DFT results

smithsonite (zinc carbonate) (R-3c) by DFT (PBE) → volume 9.8 Å³/atom [lab value: volume = 9.39 Å³/atom (diffraction)]
trigonal ordered Sc0.5Ga0.5N (P3m1), +1.5% isotropic strain within the (0001) plane by RPBE → volume 13.8 Å³/atom
NiAs-type IrSn by DFT (PBE) → volume 19.9 Å³/atom [lab value: volume = 19.05 Å³/atom (diffraction)]
rock-salt calcium telluride by rev-vdW-DF2 → volume 31.8 Å³/atom [lab value: volume = 31.93 Å³/atom (diffraction)]
monoclinic ordered CdSe0.5S0.5 (Cm) by DFT (PBEsol) → volume 26.5 Å³/atom
sulvanite copper niobium selenide (P-43m) by DFT (PBEsol) → volume 21.9 Å³/atom
tetragonal WRu2 (I4/mmm) by DFT (PBE) → volume 14.7 Å³/atom
hexagonal gallium nitride by DFT (LDA) → volume 11.2 Å³/atom [lab value: volume = 11.52 Å³/atom (diffraction)]
orthorhombic gallium (Cmce), [100] axis strained uniaxially by +0.5% by revPBE+D3(BJ) → volume 19.4 Å³/atom [lab value: unstrained Ga (Cmce): volume = 19.59 Å³/atom (diffraction)]
cubic Zr3Al (Pm-3m) by PET-MAD-S 1.6 (machine-learned potential) → volume 21.2 Å³/atom [lab value: volume = 21.18 Å³/atom (diffraction)]
wurtzite aluminum nitride (P63mc), at 6 GPa by DFT (r2SCAN) → volume 10.1 Å³/atom [lab value: AlN (P63mc) at ambient pressure: volume = 10.43 Å³/atom (diffraction)]
trigonal NiCuAl (P3m1) by DFT (PBEsol) → volume 12.0 Å³/atom